DFT results

hybrid DFT (HSE06) predicts that Sc₆TeO₁₂ (No. 148) (at a pressure of 12 GPa) has an a of 9.076 Å, a cell length c of 8.570 Å, a calculated density of 4.802 g/cm3, an average nearest-neighbor distance of 1.963 Å, a shortest O–X distance (X in the first shell) of 1.890 Å and a longest O bond length in the first coordination shell of 2.192 Å. Measurements on Sc6TeO12 (rhombohedral, R-3) at ambient pressure find a = 9.245, c = 8.734 Å (298 K, powder XRD). DFT (r2SCAN) predicts that SrCu₂Se₄ (No. 88) (+2.4% (001) biaxial strain) has an a of 7.913 Å, a cell length c of 11.20 Å, a calculated density of 5.026 g/cm3, an average nearest-neighbor distance of 2.468 Å, a shortest Se–X distance (X in the first shell) of 2.348 Å and a longest Se bond length in the first coordination shell of 2.435 Å. DFT (PBEsol) gives RuNi₂Pt₂Pd (No. 123) (-1% (001) biaxial strain) an a of 2.664 Å, a cell length c of 11.06 Å, a calculated density of 15.14 g/cm3, an average nearest-neighbor distance of 2.614 Å, a shortest Ru–X distance (X in the first shell) of 2.664 Å and a longest Ru bond length in the first coordination shell of 2.695 Å. DFT (r2SCAN) predicts that 21H-SiC (P3m1) (+1.5% biaxial strain in the (0001) plane) has an a of 3.125 Å, a cell length c of 52.72 Å, a calculated density of 3.136 g/cm3, an average nearest-neighbor distance of 1.892 Å, a shortest C–X distance (X in the first shell) of 1.890 Å and a longest C bond length in the first coordination shell of 1.909 Å. In experiments on unstrained SiC (19H, P3m1), a = 3.08, c = 47.85 Å. In experiments on unstrained SiC (moissanite (hexagonal), P63mc), the density is 3.2 g/cm³. DFT (PBEsol) predicts that Cu₂Sn₂Te₃ (No. 14) has an a of 6.558 Å, a length of lattice vector b of 8.568 Å, a cell length c of 7.124 Å, a calculated density of 7.305 g/cm3, an average nearest-neighbor distance of 2.699 Å and a conventional unit-cell parameter β of 121.9 degrees. DFT (r2SCAN) predicts that TiPt8 (I4/mmm) (-1% uniaxial strain along [110]) has an a of 8.331 Å, a cell length c of 3.933 Å, a calculated density of 19.57 g/cm3, an average nearest-neighbor distance of 2.721 Å, a shortest Pt–X distance (X in the first shell) of 2.701 Å and a longest Pt bond length in the first coordination shell of 2.865 Å. In experiments on unstrained TiPt8 (I4/mmm), a = 8.312, c = 3.897 Å (diffraction). DFT (r2SCAN) gives IrSiP (No. 31) (-0.75% (010) biaxial strain) an a of 2.846 Å, a length of lattice vector b of 5.315 Å, a cell length c of 5.972 Å, a calculated density of 9.238 g/cm3, an average nearest-neighbor distance of 2.319 Å and a shortest Si–X distance (X in the first shell) of 2.293 Å. DFT (r2SCAN) gives SnB₂TiO₆ (No. 148) an a of 4.905 Å, a cell length c of 16.05 Å, a calculated density of 4.233 g/cm3 and an average nearest-neighbor distance of 1.550 Å. DFT (r2SCAN) gives Cu₂ZnGeSTe₃ (No. 8) an a of 8.229 Å, a length of lattice vector b of 8.304 Å, a cell length c of 7.085 Å, a calculated density of 5.691 g/cm3 and an average nearest-neighbor distance of 2.404 Å. HSE06+D3 gives CIF₃ (No. 36) (-0.75% (010) biaxial strain) an a of 8.029 Å, a length of lattice vector b of 10.81 Å, a cell length c of 4.884 Å, a calculated density of 3.069 g/cm3, an average nearest-neighbor distance of 1.495 Å and a shortest C–X distance (X in the first shell) of 1.334 Å. DFT (r2SCAN) gives Mo₂V₂C₃ (No. 160) (at a pressure of 8 GPa) an a of 2.942 Å, a cell length c of 28.66 Å, a calculated density of 7.647 g/cm3, an average nearest-neighbor distance of 2.063 Å, a shortest V–X distance (X in the first shell) of 1.997 Å and a longest V bond length in the first coordination shell of 2.088 Å. DFT (r2SCAN) predicts that Ga₃AlBSb₅ (No. 160) (+2% (0001) biaxial strain) has an a of 4.309 Å, a cell length c of 51.66 Å, a calculated density of 5.132 g/cm3, an average nearest-neighbor distance of 2.570 Å, a shortest Ga–X distance (X in the first shell) of 2.646 Å and a longest Ga bond length in the first coordination shell of 2.649 Å. DFT (PBEsol) gives Fe₂CoNiB₄ (No. 38) an a of 6.013 Å, a length of lattice vector b of 2.830 Å, a cell length c of 7.228 Å, a calculated density of 7.361 g/cm3, an average nearest-neighbor distance of 1.953 Å and a shortest B–X distance (X in the first shell) of 1.823 Å. DFT (PBEsol) predicts that ordered KAu₂As₀.₅P₀.₅ (No. 5) (I4̄ ordering) has an a of 8.035 Å, a length of lattice vector b of 15.35 Å, a cell length c of 5.685 Å, a calculated density of 6.505 g/cm3 and an average nearest-neighbor distance of 2.668 Å. DFT (r2SCAN) gives Hg3Zn5S6Te2 (P3m1) (+0.5% uniaxial strain along [0001]) an a of 4.071 Å, a cell length c of 26.93 Å, a calculated density of 5.914 g/cm3, an average nearest-neighbor distance of 2.423 Å, a shortest S–X distance (X in the first shell) of 2.304 Å and a longest S bond length in the first coordination shell of 2.560 Å. DFT (r2SCAN) predicts that Ti₇Bi (No. 139) (-1.5% (110) biaxial strain) has an a of 4.063 Å, a cell length c of 17.22 Å, a calculated density of 6.359 g/cm3, an average nearest-neighbor distance of 2.839 Å, a shortest Bi–X distance (X in the first shell) of 2.839 Å and a longest Bi bond length in the first coordination shell of 3.055 Å. DFT (PBEsol) predicts that FeCo₂Ge₄ (No. 12) has an a of 12.11 Å, a length of lattice vector b of 3.001 Å, a cell length c of 6.013 Å, a calculated density of 7.761 g/cm3, an average nearest-neighbor distance of 2.284 Å and a conventional unit-cell parameter β of 114.7 degrees. DFT (r2SCAN) gives InGaPSb (P2221) an a of 6.015 Å, a length of lattice vector b of 6.036 Å, a cell length c of 5.983 Å, a calculated density of 5.156 g/cm3, an average nearest-neighbor distance of 2.529 Å and a shortest Sb–X distance (X in the first shell) of 2.638 Å. DFT (r2SCAN) predicts that Ba₂MgAs₂ (No. 36) has an a of 4.595 Å, a length of lattice vector b of 17.38 Å, a cell length c of 8.188 Å, a calculated density of 4.558 g/cm3 and an average nearest-neighbor distance of 2.932 Å. DFT (r2SCAN) gives Al₃In₃P₂N₃Sb (No. 25) an a of 3.922 Å, a length of lattice vector b of 10.39 Å, a cell length c of 5.400 Å, a calculated density of 4.916 g/cm3, an average nearest-neighbor distance of 2.149 Å and a shortest Sb–X distance (X in the first shell) of 2.567 Å. DFT (r2SCAN) gives Al7PAs6 (R3m) an a of 3.993 Å, a cell length c of 68.46 Å, a calculated density of 3.527 g/cm3, an average nearest-neighbor distance of 2.437 Å, a shortest Al–X distance (X in the first shell) of 2.373 Å and a longest Al bond length in the first coordination shell of 2.458 Å. DFT (r2SCAN) gives BeHg₃SeTe₃ (No. 38) (at a pressure of 3 GPa) an a of 4.307 Å, a length of lattice vector b of 8.675 Å, a cell length c of 12.34 Å, a calculated density of 7.726 g/cm3, an average nearest-neighbor distance of 2.535 Å and a shortest Be–X distance (X in the first shell) of 2.416 Å. DFT (r2SCAN) gives Sn₂Ge₅Se₇ (No. 166) an a of 4.043 Å, a cell length c of 69.82 Å, a calculated density of 5.812 g/cm3, an average nearest-neighbor distance of 2.856 Å, a shortest Ge–X distance (X in the first shell) of 2.824 Å and a longest Ge bond length in the first coordination shell of 2.828 Å. DFT (r2SCAN) predicts that MoRh (No. 123) (-0.8% (001) biaxial strain) has an a of 2.706 Å, a cell length c of 3.920 Å, a calculated density of 11.51 g/cm3, an average nearest-neighbor distance of 2.706 Å, a shortest Rh–X distance (X in the first shell) of 2.706 Å and a longest Rh bond length in the first coordination shell of 2.739 Å. DFT (r2SCAN) predicts that NbAu2 (P6/mmm) (-4.5% biaxial strain in the (11-20) plane) has an a of 4.548 Å, a cell length c of 2.624 Å, a calculated density of 16.55 g/cm3, an average nearest-neighbor distance of 2.624 Å, a shortest Au–X distance (X in the first shell) of 2.624 Å and a longest Au bond length in the first coordination shell of 3.046 Å. In the lab, unstrained NbAu2 (P6/mmm) shows a = 4.61, c = 2.72 Å (diffraction). DFT (PBEsol) gives KLiTlSb (No. 160) an a of 4.706 Å, a cell length c of 19.64 Å, a calculated density of 4.920 g/cm3 and an average nearest-neighbor distance of 3.056 Å. DFT (r2SCAN) predicts that RuO₂ (No. 136) (-0.5% (110) biaxial strain) has an a of 4.478 Å, a cell length c of 3.097 Å, a calculated density of 7.117 g/cm3, an average nearest-neighbor distance of 1.932 Å, a shortest Ru–X distance (X in the first shell) of 1.925 Å and a longest Ru bond length in the first coordination shell of 1.984 Å. When unstrained RuO2 (P42/mnm) is measured, the density is 7.05 g/cm³. When unstrained RuO2 (tetragonal, P42/mnm) is measured, a = 4.51, c = 3.11 Å. DFT (r2SCAN) gives RhNiAgIn₃ (No. 38) (-2% (001) biaxial strain) an a of 3.132 Å, a length of lattice vector b of 4.519 Å, a cell length c of 14.21 Å, a calculated density of 10.13 g/cm3, an average nearest-neighbor distance of 2.726 Å and a shortest Ni–X distance (X in the first shell) of 2.665 Å. DFT (r2SCAN) predicts that HfMo₅ (No. 65) has an a of 4.502 Å, a length of lattice vector b of 9.648 Å, a cell length c of 4.513 Å, a calculated density of 11.15 g/cm3 and an average nearest-neighbor distance of 2.736 Å. DFT (PBEsol) gives BaAgGa3 (I4mm) an a of 4.496 Å, a cell length c of 11.01 Å, a calculated density of 6.784 g/cm3 and an average nearest-neighbor distance of 2.799 Å. DFT (r2SCAN) gives GaAl₂P₃ (No. 156) (ε_[0001] = +1.6%, uniaxial) an a of 3.853 Å, a cell length c of 9.615 Å, a calculated density of 2.909 g/cm3, an average nearest-neighbor distance of 2.370 Å, a shortest P–X distance (X in the first shell) of 2.368 Å and a longest P bond length in the first coordination shell of 2.393 Å. DFT (r2SCAN) gives Hf₂Ti₂MoIr₃ (No. 119) an a of 4.536 Å, a cell length c of 12.60 Å, a calculated density of 14.41 g/cm3, an average nearest-neighbor distance of 2.757 Å, a shortest Ti–X distance (X in the first shell) of 2.756 Å and a longest Ti bond length in the first coordination shell of 3.208 Å.